DFT results

AM05 predicts that a two-dimensional (2D) nanosheet of InGe$_{2}$SbS$_{5}$ (remark: doubtful) has an electron affinity of 4.7 eV.

revTPSS gives the tungsten molybdenum carbide WMo$_{6}$C$_{7}$ (P-6m2) (under 2 GPa pressure) a volume of 10 Å³/atom.

GGA-PBEsol gives the zirconium niobium titanium silicide ZrNbTi$_{2}$Si$_{4}$ (Pmm2) (under 10 GPa pressure) a lattice constant a of 3.572 Å, a lattice constant b of 7.537 Å, a lattice constant c of 4.277 Å, a density of 5.657 g/cm³, a mean distance to the nearest neighbour of 2.582 Å and a shortest distance from Nb to its first shell of neighbours of 2.566 Å.

GGA-PBE predicts that the sodium manganese arsenide NaMnAs (P4/nmm) ((110) biaxial strain, ε = +2.4%) (remark: doubtful: the gap is so narrow that the bands may be inverted) has a hole mass (harmonic mean over directions) of 0.357 m_e.

r2SCAN+rVV10 predicts that GaB$_{5}$N$_{5}$P (P3m1) has a lattice constant a of 2.606 Å, a lattice constant c of 18.89 Å, a density of 3.359 g/cm³ and a mean distance to the nearest neighbour of 1.625 Å.

HSE06@PBE gives Sn$_{3}$SiO$_{8}$ (R-3) ((0001) biaxial strain, ε = +2.4%) a calculated smallest direct gap of 2.603 eV.

HSE gives the scandium gallium aluminum oxide Sc$_{2}$GaAlO$_{6}$ (Cm) (-1% [010] uniaxial strain) a calculated smallest direct gap of 4.659 eV.

r2SCAN+rVV10 gives cubic LAO ((001) biaxial strain, ε = +1.6%) a volume of 11 Å³/atom. In experiments on unstrained LaAlO3 (Pm-3m), the volume is 11.08 Å³/atom (diffraction).

PET-OMat-S (machine-learned potential) predicts that Ta$_{2}$Mo$_{2}$GeSi$_{7}$ (Imm2) has a shear modulus (Hill average) of 140.2 GPa, a Young's modulus (Hill average) of 334.6 GPa, a Poisson's ratio (Hill average) of 0.194, a longitudinal speed of sound in a polycrystal of 6.825 km/s, a transverse speed of sound in a polycrystal of 4.206 km/s and an elastic Debye temperature of 568.2 K.

GGA-PBE predicts that InAlPAs (P3m1) (+4.5% uniaxial strain along [11-20]) has a volume of 25 Å³/atom.

GGA-PBE predicts that CuMo$_{3}$ intermetallic (R-3m) has a density of states within about 0.2 eV of the Fermi level of 1.029 states/eV per atom, a Drude plasma energy (mean over directions) of 6.224 eV, a Drude plasma energy (in the basal plane) of 7.094 eV, a Drude plasma energy (along c) of 3.946 eV, a resistivity times mean free path, ρλ (mean over directions) of 6.638 10⁻¹⁶ Ω m² and a resistivity times mean free path, ρλ (in the basal plane) of 5.134 10⁻¹⁶ Ω m².

DFT-LDA predicts that the iron aluminum hydride Fe$_{3}$AlH (Pm-3m) has a density of states within about 0.2 eV of the Fermi level of 1.058 states/eV per atom, a spin polarisation near the Fermi level of -45.23 % and a largest spin moment on one atom of 1.849 μB.

GGA-PBE predicts that hexagonal tungsten mononitride (P-6m2) (+1.6% strain along [1-100], no Poisson relaxation) has a density of states within about 0.2 eV of the Fermi level of 0.531 states/eV per atom, a mean Fermi velocity of 6.831 10⁵ m/s, an energy relative to the unstrained cell of 4.951 meV/atom and a uniaxial stress, positive in tension of 9.632 GPa.

optB88-vdW predicts that cubic germanium monosulfide (Fm-3m) has a volume of 21 Å³/atom. When GeS (Pnma) is measured, the volume is 20.48 Å³/atom (diffraction).

WC gives the hafnium titanium tantalum oxide HfTi$_{2}$TaO$_{8}$ (Imm2) a density of states within about 0.4 eV of the Fermi level of 0.398 states/eV per atom, a spin polarisation near the Fermi level of 57.59 % and a largest spin moment on one atom of 0.473 μB.

revTPSS predicts that RbMgLaMoO$_{6}$ (F-43m) has a mean electron effective mass of 1.01 m_e.